Relaxed structures from a DFT study of Sr on La's site in La2O3 (P-3m1)

They can include metastable forms and reference structures, such as a clean host or a free molecule. Learned potentials proposed many of the starting structures, and made any amorphous part.

A periodic cell (La23O36Sr, charge +1), relaxed in r2SCAN with forces of up to 0.25 eV/Å left:
60
Lattice="7.8705 0 -6.1266 -3.9353 6.8161 -6.1266 3.9353 6.8161 6.1266" pbc="T T T"
O 1.94 5.574 -8.301
O 5.931 5.652 -8.332
La 3.975 4.539 -7.628
La 1.777 7.757 -7.606
La 5.994 7.862 -7.527
O 2.941 9.676 -6.799
O 3.982 6.827 -6.271
O 5.93 10.186 -6.266
O 5.876 3.431 -6.18
O -0.052 6.863 -6.188
Sr 7.869 2.278 -4.874
La 4.009 2.279 -4.627
La 1.984 5.644 -4.644
La 5.997 5.602 -4.571
La -1.997 5.74 -4.614
La 3.997 9.027 -4.636
La 7.915 9.105 -4.633
La 5.95 12.527 -4.598
La -0.11 9.028 -4.544
O 3.947 11.341 -4.057
O 0.006 4.568 -4.024
O 3.968 4.558 -3.988
O 1.963 7.935 -4.035
O 5.964 7.911 -3.996
O 7.885 11.362 -3.987
O 5.967 1.12 -3.841
O 7.942 4.498 -3.839
O -2.084 7.998 -3.771
O 0.025 2.292 -2.229
O 3.925 2.274 -2.214
O 1.979 5.68 -2.241
O 9.981 5.746 -2.235
O 0.035 9.037 -2.153
O 3.962 9.046 -2.188
O 7.893 9.089 -2.22
O 2.003 12.494 -2.235
O 5.937 5.689 -2.128
La 0.021 4.55 -1.554
La 9.881 8 -1.566
La 1.959 1.134 -1.55
La 3.906 4.553 -1.546
La 8.029 4.803 -1.486
La 2.001 7.93 -1.536
La 5.941 7.972 -1.518
La 0.051 11.339 -1.504
La 3.899 11.285 -1.548
O 2.028 3.451 -0.078
O -0.053 6.769 -0.098
O 7.996 6.837 -0.095
O 2.003 10.226 -0.068
O 0.072 13.582 -0.056
O 3.914 6.78 -0.005
O 5.924 10.183 -0.001
O 5.721 3.442 0.085
La 3.957 9.099 1.45
La 2.019 5.64 1.476
La 5.903 5.712 1.515
O 3.987 4.491 2.132
O 1.975 7.952 2.101
O 5.941 7.956 2.115

A periodic cell (La23O36Sr, charge +2, atomic moments summing to 0.9 μB), relaxed in r2SCAN with forces of up to 0.21 eV/Å left:
60
Lattice="7.8705 0 -6.1266 -3.9353 6.8161 -6.1266 3.9353 6.8161 6.1266" pbc="T T T"
O 3.901 9.271 -8.387
O 2.001 5.684 -8.201
O 5.896 5.676 -8.228
La 5.77 8.008 -7.736
La 3.934 4.468 -7.601
La 1.993 7.992 -7.642
O 5.763 3.322 -6.111
O 7.866 6.782 -6.069
O 0.049 6.85 -6.073
O 2.017 10.252 -6.096
O 5.86 10.265 -6.089
O 7.727 13.532 -6.14
O 3.933 6.909 -6.05
O 7.861 5.443 -5.384
Sr 7.82 2.212 -4.737
La 5.625 5.785 -4.66
La 3.931 2.264 -4.601
La -1.982 5.668 -4.582
La 1.906 5.724 -4.595
La -0.029 9.047 -4.586
La 3.924 9.104 -4.552
La 7.9 9.095 -4.576
La 5.936 12.48 -4.524
O -0.016 4.526 -3.991
O -1.991 7.903 -3.976
O 5.853 1.095 -3.908
O 3.839 4.541 -3.946
O 1.966 7.968 -3.888
O 5.895 7.977 -3.934
O 7.893 11.319 -3.893
O 3.958 11.357 -3.866
O 5.992 5.608 -2.303
O 9.737 5.561 -2.292
O 3.951 2.274 -2.157
O 7.887 9.028 -2.177
O 0.012 2.231 -2.12
O 1.946 5.692 -2.116
O -0.047 9.004 -2.064
O 3.953 9.063 -2.103
O 1.985 12.487 -2.034
La 1.999 1.125 -1.454
La -0.002 4.485 -1.541
La 3.964 4.535 -1.512
La 5.933 7.901 -1.498
La 9.845 7.858 -1.516
La 1.995 7.983 -1.504
La -0.037 11.328 -1.43
La 3.97 11.344 -1.437
La 7.857 4.559 -1.261
O 2.163 3.428 0.018
O 7.858 6.764 0.003
O 5.912 10.143 -0.01
O 1.922 10.166 0.033
O 4.009 6.729 0.093
La 2.255 5.684 1.482
La 3.973 9.073 1.522
La 5.949 5.675 1.63
O 2.013 7.923 2.171
O 5.913 7.938 2.248
O 4.039 4.482 2.293

A periodic cell (La47O72Sr, charge +2, atomic moments summing to 0.9 μB), relaxed in r2SCAN with forces of up to 0.14 eV/Å left:
120
Lattice="-11.8058 -6.8161 0 0 -13.6322 0 -7.8705 0 12.2532" pbc="T T T"
O -9.807 -16.902 0.037
O -9.824 -10.214 0.008
O -1.994 -10.098 0.015
O -1.981 -3.391 0.001
O -7.969 -13.689 0.081
O -3.842 -6.898 0.053
O -11.802 -13.93 0.204
Sr -11.789 -18.383 1.086
La -5.912 -14.769 1.523
La -9.774 -14.748 1.501
La -11.804 -11.361 1.525
La -7.862 -11.351 1.51
La -3.891 -11.346 1.516
La -9.835 -7.969 1.529
La -5.899 -7.961 1.531
La -2.031 -7.933 1.491
La -7.912 -4.536 1.523
La -3.949 -4.524 1.5
La -1.957 -1.153 1.515
O -5.88 -12.493 2.141
O -5.92 -5.683 2.136
O -7.864 -15.898 2.219
O -9.832 -12.48 2.17
O -1.956 -12.527 2.184
O -11.803 -9.108 2.201
O -7.851 -9.086 2.191
O -3.94 -9.077 2.22
O -9.84 -5.712 2.208
O -1.98 -5.665 2.152
O -3.946 -2.258 2.166
O -11.806 -16.493 2.686
O -11.812 -17.64 3.453
O -13.697 -14.757 3.944
O -7.85 -11.365 3.948
O -11.805 -11.346 3.946
O -3.939 -11.341 3.946
O -3.955 -4.535 3.935
O -9.921 -14.764 3.952
O -5.918 -14.759 3.985
O -13.77 -7.969 3.972
O -9.83 -7.971 4.002
O -5.888 -7.937 4.005
O -7.863 -4.53 3.953
La -13.831 -19.334 4.595
La -7.903 -15.896 4.625
La -13.786 -12.456 4.601
La -9.827 -12.463 4.611
La -5.888 -12.485 4.603
La -11.807 -9.093 4.615
La -7.852 -9.105 4.623
La -3.901 -9.078 4.623
La -9.78 -5.701 4.61
La -5.908 -5.659 4.605
La -3.944 -2.27 4.609
La -11.815 -15.691 5.035
O -11.816 -6.507 5.926
O -13.707 -17.089 6.04
O -15.659 -20.395 6.056
O -9.916 -17.076 6.058
O -11.815 -13.55 6.136
O -13.784 -10.257 6.107
O -9.81 -10.283 6.121
O -5.884 -10.245 6.136
O -7.949 -6.737 6.093
O -5.911 -3.407 6.141
O -7.914 -13.651 6.157
O -15.687 -13.612 6.156
La -15.756 -18.183 7.622
La -15.73 -11.354 7.629
La -7.862 -11.371 7.64
La -11.797 -11.322 7.617
La -5.875 -7.959 7.627
La -13.81 -7.932 7.636
La -9.788 -7.937 7.631
La -5.925 -1.186 7.61
La -13.828 -14.69 7.724
La -9.788 -14.74 7.702
La -11.824 -4.553 7.653
La -7.862 -4.577 7.653
O -11.827 -15.865 8.223
O -11.798 -9.012 8.193
O -15.735 -15.914 8.281
O -13.752 -12.453 8.339
O -9.836 -12.487 8.325
O -5.896 -12.535 8.268
O -15.725 -9.077 8.269
O -7.857 -9.092 8.255
O -13.793 -5.676 8.313
O -9.854 -5.669 8.312
O -5.894 -5.683 8.282
O -7.882 -2.317 8.298
O -17.706 -14.753 10.042
O -17.703 -8 10.022
O -9.813 -7.929 10.037
O -15.766 -18.183 10.075
O -9.846 -14.78 10.072
O -13.798 -14.73 10.115
O -15.734 -11.368 10.099
O -11.785 -11.314 10.063
O -13.765 -7.935 10.073
O -11.829 -4.539 10.123
O -7.855 -11.388 10.162
O -7.865 -4.625 10.152
La -17.682 -19.401 10.686
La -17.66 -12.501 10.731
La -9.873 -12.52 10.718
La -15.728 -9.086 10.747
La -11.785 -9.054 10.723
La -7.86 -9.08 10.738
La -13.82 -5.669 10.747
La -9.881 -5.671 10.737
La -15.764 -15.914 10.757
La -11.825 -15.888 10.751
La -13.728 -12.445 10.77
La -7.861 -2.298 10.77
O -13.804 -17.015 12.241
O -11.78 -13.607 12.192
O -13.753 -10.203 12.235
O -15.772 -6.838 12.201
O -7.834 -0.174 12.189

A periodic cell (La47O72Sr, charge +2, atomic moments summing to 0.9 μB), relaxed in r2SCAN:
120
Lattice="-11.8058 -6.8161 0 0 -13.6322 0 -7.8705 0 12.2532" pbc="T T T"
O -9.712 -17.03 0.013
O -7.87 -13.623 0.039
O -2.105 -10.21 0.004
O -3.954 -6.814 0.04
O -0.001 -6.812 0.001
O -11.813 -14.95 0.704
Sr -11.806 -18.227 1.39
La -9.564 -14.702 1.448
La -2.259 -7.888 1.448
La -5.833 -14.75 1.513
La -3.927 -11.356 1.504
La -11.809 -11.317 1.537
La -7.854 -11.324 1.513
La -9.858 -7.936 1.52
La -5.989 -7.933 1.524
La -7.89 -4.546 1.508
La -3.966 -4.508 1.508
La -1.952 -1.119 1.512
O -1.992 -5.662 2.143
O -7.768 -15.912 2.193
O -9.825 -12.472 2.15
O -5.9 -12.488 2.173
O -2.001 -12.521 2.157
O -11.807 -9.094 2.187
O -7.906 -9.079 2.198
O -4.05 -9.092 2.2
O -9.809 -5.713 2.165
O -5.912 -5.674 2.175
O -3.908 -2.26 2.18
O -13.69 -14.85 3.817
O -9.932 -14.852 3.817
O -11.811 -17.965 3.862
O -11.814 -11.369 3.938
O -5.885 -14.756 3.974
O -7.88 -11.367 3.968
O -3.926 -11.354 3.96
O -13.759 -7.936 3.977
O -9.863 -7.936 3.992
O -5.938 -7.939 3.99
O -7.888 -4.539 3.964
O -3.939 -4.544 3.963
La -13.729 -19.263 4.548
La -7.867 -15.903 4.617
La -13.775 -12.528 4.579
La -9.85 -12.531 4.584
La -5.895 -12.492 4.608
La -11.815 -9.095 4.629
La -7.896 -9.089 4.635
La -3.946 -9.081 4.621
La -5.918 -5.667 4.615
La -9.891 -5.626 4.553
La -3.92 -2.261 4.618
La -11.808 -15.878 4.857
O -15.74 -20.432 6.136
O -13.776 -17.014 6.122
O -9.845 -17.011 6.129
O -15.67 -13.674 6.081
O -7.948 -13.68 6.095
O -11.803 -13.632 6.086
O -13.769 -10.25 6.107
O -9.856 -10.254 6.107
O -5.884 -10.236 6.117
O -11.811 -6.712 6.089
O -5.933 -3.402 6.117
O -7.883 -6.795 6.171
La -15.763 -18.198 7.608
La -15.708 -11.35 7.589
La -11.8 -11.355 7.605
La -7.89 -11.382 7.609
La -5.914 -7.963 7.621
La -13.788 -7.926 7.606
La -9.83 -7.925 7.613
La -11.83 -4.551 7.644
La -7.864 -4.57 7.622
La -5.909 -1.165 7.625
La -13.812 -14.758 7.668
La -9.809 -14.776 7.68
O -11.804 -9.065 8.243
O -7.882 -9.107 8.236
O -15.763 -15.917 8.293
O -11.816 -15.892 8.266
O -13.762 -12.491 8.287
O -9.842 -12.501 8.304
O -5.932 -12.52 8.273
O -15.733 -9.087 8.261
O -13.788 -5.674 8.293
O -9.855 -5.662 8.303
O -5.867 -5.681 8.262
O -7.863 -2.311 8.323
O -15.718 -11.356 10.043
O -15.763 -18.207 10.054
O -17.724 -14.765 10.09
O -13.791 -14.76 10.088
O -9.839 -14.78 10.092
O -11.806 -11.36 10.051
O -7.876 -11.38 10.091
O -17.704 -7.969 10.067
O -13.776 -7.942 10.056
O -9.838 -7.937 10.089
O -7.861 -4.62 10.13
O -11.833 -4.54 10.073
La -17.718 -19.348 10.73
La -15.742 -15.947 10.717
La -11.819 -15.895 10.739
La -17.635 -12.467 10.675
La -13.756 -12.485 10.733
La -9.848 -12.513 10.745
La -15.731 -9.085 10.723
La -11.824 -9.106 10.69
La -7.88 -9.135 10.683
La -13.804 -5.681 10.737
La -9.898 -5.641 10.7
La -7.864 -2.296 10.757
O -11.814 -13.634 12.232
O -17.703 -10.234 12.233
O -13.808 -10.224 12.222
O -15.736 -6.833 12.238
O -13.753 -3.41 12.224
O -9.839 -3.426 12.23
O -7.874 -0.062 12.22

A periodic cell (La23O36Sr, charge +1), relaxed in r2SCAN with forces of up to 0.23 eV/Å left:
60
Lattice="7.8705 0 -6.1266 -3.9353 6.8161 -6.1266 3.9353 6.8161 6.1266" pbc="T T T"
O 3.903 9.274 -8.399
O 2.006 5.68 -8.191
O 5.891 5.688 -8.232
La 5.769 8.014 -7.73
La 3.942 4.459 -7.595
La 1.991 7.993 -7.647
O 5.764 3.359 -6.111
O 0.034 6.832 -6.066
O 7.861 6.819 -6.081
O 2.027 10.261 -6.094
O 5.845 10.26 -6.097
O 7.747 13.514 -6.143
O 3.941 6.907 -6.043
O 7.867 5.487 -5.377
Sr 7.811 2.202 -4.746
La 5.618 5.767 -4.665
La 3.947 2.252 -4.605
La -1.985 5.665 -4.587
La 1.891 5.721 -4.592
La -0.035 9.053 -4.594
La 3.931 9.103 -4.554
La 7.894 9.093 -4.576
La 5.941 12.488 -4.524
O -0.02 4.519 -3.973
O -1.992 7.904 -3.976
O 5.854 1.083 -3.908
O 3.821 4.534 -3.947
O 1.965 7.967 -3.895
O 5.897 7.968 -3.935
O 7.891 11.314 -3.894
O 3.968 11.358 -3.866
O 5.984 5.591 -2.304
O 9.745 5.57 -2.29
O 7.887 9.025 -2.181
O 0.008 2.231 -2.106
O 3.953 2.271 -2.143
O 1.937 5.697 -2.11
O -0.047 9 -2.063
O 3.954 9.053 -2.113
O 1.992 12.487 -2.051
La 2.006 1.127 -1.451
La -0.02 4.488 -1.518
La 3.948 4.521 -1.512
La 5.94 7.891 -1.504
La 9.838 7.864 -1.511
La 1.994 7.989 -1.507
La -0.021 11.327 -1.43
La 3.972 11.337 -1.438
La 7.858 4.559 -1.256
O 2.155 3.433 0.038
O 7.847 6.765 0.002
O 5.899 10.128 -0.018
O 1.93 10.179 0.026
O 4.017 6.729 0.088
La 2.262 5.687 1.478
La 3.989 9.075 1.526
La 5.957 5.67 1.628
O 2.019 7.936 2.165
O 4.043 4.481 2.29
O 5.915 7.931 2.251

A periodic cell (La23O36Sr, charge +2, net moment 1 μB), relaxed in HSE06 with forces of up to 0.16 eV/Å left:
60
Lattice="7.8705 0 -6.1266 -3.9353 6.8161 -6.1266 3.9353 6.8161 6.1266" pbc="T T T"
O 3.933 9.243 -8.381
O 1.988 5.738 -8.245
O 5.898 5.583 -8.122
La 1.976 8.04 -7.691
La 5.787 7.979 -7.701
La 3.847 4.512 -7.632
O 7.76 13.495 -6.17
O 0.029 6.833 -6.069
O 7.864 6.766 -6.052
O 5.845 10.271 -6.099
O 5.863 3.324 -6.012
O 3.933 6.915 -6.044
O 7.846 5.458 -5.384
Sr 7.919 2.15 -4.706
La 3.831 2.239 -4.567
La -1.971 5.614 -4.553
La 1.911 5.748 -4.608
La 5.633 5.832 -4.634
La -0.032 9.029 -4.579
La 5.92 12.542 -4.566
La 3.933 9.135 -4.542
La 7.897 9.115 -4.544
O 5.833 1.179 -4.001
O 0.017 4.526 -3.96
O 3.854 4.535 -3.98
O -1.95 7.831 -3.921
O 1.976 7.984 -3.895
O 5.901 8.006 -3.913
O 7.852 11.344 -3.885
O 3.962 11.384 -3.888
O 5.983 5.619 -2.296
O 9.738 5.555 -2.309
O 3.909 2.261 -2.166
O -0.021 2.244 -2.09
O 1.989 5.702 -2.13
O 3.952 9.082 -2.103
O 7.918 9.062 -2.138
O 1.977 12.474 -2.074
O -0.04 8.985 -2.041
La 9.844 7.803 -1.552
La 1.974 1.098 -1.452
La 0.1 4.504 -1.543
La 3.976 4.513 -1.53
La 5.944 7.92 -1.495
La 2.011 7.991 -1.518
La -0.026 11.31 -1.452
La 3.955 11.372 -1.459
La 7.86 4.539 -1.271
O 2.131 3.41 0.043
O 5.953 3.429 -0.015
O 7.834 6.76 -0.011
O 5.911 10.163 -0.02
O 4.004 6.721 0.075
O 1.933 10.189 0.066
La 2.249 5.672 1.459
La 3.94 9.08 1.538
La 5.929 5.657 1.619
O 2.003 7.917 2.162
O 5.871 7.926 2.246
O 4.027 4.46 2.272

A periodic cell (La23O36Sr, charge +2, net moment 1 μB), relaxed in DD-RSH-CAM with forces of up to 0.21 eV/Å left:
60
Lattice="7.8705 0 -6.1266 -3.9353 6.8161 -6.1266 3.9353 6.8161 6.1266" pbc="T T T"
O 3.93 9.235 -8.386
O 1.989 5.732 -8.233
O 5.9 5.582 -8.132
La 1.972 8.04 -7.692
La 5.794 7.983 -7.716
La 3.839 4.513 -7.64
O 7.745 13.498 -6.168
O 0.028 6.822 -6.064
O 7.866 6.792 -6.068
O 5.837 10.273 -6.103
O 5.864 3.326 -6.023
O 3.95 6.903 -6.043
O 7.845 5.498 -5.406
Sr 7.899 2.115 -4.704
La 3.829 2.225 -4.555
La -1.966 5.614 -4.55
La 1.916 5.743 -4.596
La 5.642 5.846 -4.628
La -0.038 9.03 -4.574
La 5.916 12.534 -4.552
La 3.932 9.125 -4.541
La 7.912 9.116 -4.541
O 5.823 1.164 -3.978
O 0.018 4.526 -3.956
O 3.872 4.528 -3.983
O -1.96 7.832 -3.931
O 1.972 7.983 -3.9
O 5.911 8.014 -3.913
O 7.858 11.342 -3.88
O 3.958 11.374 -3.883
O 5.978 5.621 -2.294
O 9.734 5.551 -2.312
O 3.906 2.263 -2.161
O -0.027 2.248 -2.086
O 1.994 5.705 -2.132
O -0.04 8.995 -2.051
O 3.949 9.082 -2.108
O 7.928 9.066 -2.139
O 1.977 12.476 -2.075
La 9.842 7.784 -1.562
La 1.975 1.097 -1.457
La 0.112 4.508 -1.543
La 3.976 4.51 -1.529
La 5.946 7.929 -1.499
La 2.008 8 -1.528
La -0.028 11.317 -1.457
La 3.953 11.371 -1.464
La 7.856 4.534 -1.268
O 2.123 3.422 0.05
O 5.961 3.439 -0.016
O 7.834 6.757 -0.009
O 5.912 10.153 -0.02
O 4 6.717 0.082
O 1.934 10.194 0.072
La 2.254 5.67 1.458
La 3.94 9.084 1.543
La 5.929 5.656 1.627
O 2.009 7.92 2.166
O 4.029 4.461 2.273
O 5.867 7.928 2.251
